{"formula": "SSeSn", "sg": "P-3m1", "xc": "LDA", "mean atomic volume [Å³ per atom]": 22.5}
{"formula": "AgClO₄Pb₄", "sg": "P4/n", "case": "-1.5% (001) biaxial strain", "xc": "rev-vdW-DF2", "mean atomic volume [Å³ per atom]": 21.0, "experimental value": "unstrained AgClO4Pb4 (P4/n): volume 21.02 Å³/atom (diffraction)"}
{"formula": "AsCd₂PSr", "sg": "P4mm", "xc": "GGA-PBEsol", "mean atomic volume [Å³ per atom]": 27.0}
{"formula": "N₂SnZn", "sg": "R3m", "case": "-2% (0001) biaxial strain", "xc": "r²SCAN", "mean atomic volume [Å³ per atom]": 13.3}
{"formula": "LiMgPt₄", "sg": "P-6", "xc": "GGA-PBE", "mean atomic volume [Å³ per atom]": 15.2}
{"formula": "ordered Ge₀.₁₂₅Si₀.₈₇₅", "sg": "R3", "case": "-3% (0001) biaxial strain", "xc": "Tersoff (force field)", "mean atomic volume [Å³ per atom]": 18.0}
{"formula": "cubic CsO4Cl", "sg": "F-43m", "case": "+1% uniaxial strain along [110]", "xc": "LDA", "mean atomic volume [Å³ per atom]": 18.5, "experimental value": "unstrained CsO4Cl (F-43m): volume 21.01 Å³/atom (diffraction)"}
{"formula": "WZ AlAs", "xc": "GGA-PBE", "mean atomic volume [Å³ per atom]": 23.6, "experimental value": "AlAs (F-43m): volume 22.67 Å³/atom (diffraction)"}